Calculated properties

r2SCAN meta-GGA predicts that the (0001) surface of ZrTi2Ni9 (space group R-3m) (6.2 Å film) has an average nearest-neighbour interatomic distance of 2.526 angstrom, a slab thickness d between the centres of the outermost atoms of 4.160 angstrom and a separation of the closest pair of atoms of 2.511 angstrom.
DFT (PBEsol) predicts that the (010) face of monoclinic TaFeSr₂O₆ (space group P2₁/c) (film 5.6 angstroms in thickness) (remark: not the ground state) has a calculated band-gap energy of 0.35 eV. Measurements on TaFeSr2O6 (alloy, Pnma) find a band gap of 2.08 eV (nanostructure, diffuse reflectance).